DFT results

Compound; Space group; Case; Method; Remark; Theoretical energy gap [eV]; measured
SnCs2I6 double perovskite; -; +1.5% biaxial strain in the (001) plane, other dimensions held; DFT (PBEsol); -; 0.00; -
Mg2CdIn2SiO8; Cm; -; DFT (PBE); -; 1.41; -
FePb2TaO6; Fm-3m; -; hybrid DFT (HSE06); "not the ground state; doubtful: the step to a band edge, which was taken from another method's bands, may not hold here"; 2.86; -
Ti2NbSi6; C222; -; DFT (PBEsol); -; 0.00; -
Nb3ZrO8; Cmmm; -; DFT (r2SCAN); -; 0.00; -
ordered Sn0.125Si0.375Ge0.5; Amm2; at 3 GPa; DFT (PBE); -; 0.00; -
ordered In0.25Al0.75Sb0.5As0.5; Amm2; on the lattice of GaAl3Sb2As2; PBE+D4; -; 0.47; -
SnGeSi2O8; Imm2; +1.5% uniaxial strain along [010], other dimensions held; HSE06@PBE; -; 4.53; -
ordered Ge0.875Sn0.125; P3m1; -3% biaxial strain in the (0001) plane; HSE03; -; 0.00; Ge0.875Sn0.125 (alloy, Fd-3m): band gap = 0.44 eV (film, 295 K, micro-photoluminescence peak of the direct band-edge emission)
TiSiO4; C2/m; -1.5% uniaxial strain along [010]; DFT (r2SCAN); -; 3.00; -
MoTiNa2O6; R3; +1.5% biaxial strain in the (0001) plane; DFT (LDA); -; 1.76; -
ordered ZnS0.75Se0.25; R-3m; at 1.5 GPa; DFT (PBEsol); -; 0.00; -
ScInN2; P-3m1; -2.4% uniaxial strain along [0001]; DFT (PBE); -; 0.82; -
AlCu2Ag; F-43m; at 3 GPa; DFT (PBEsol); -; 0.00; -
Al3As2Sb; I-4m2; -0.75% uniaxial strain along [001]; HSE06@PBE; -; 1.81; -
ordered PbZr0.5Ti0.5O3; Pmm2; -; hybrid DFT (HSE06); -; 3.68; -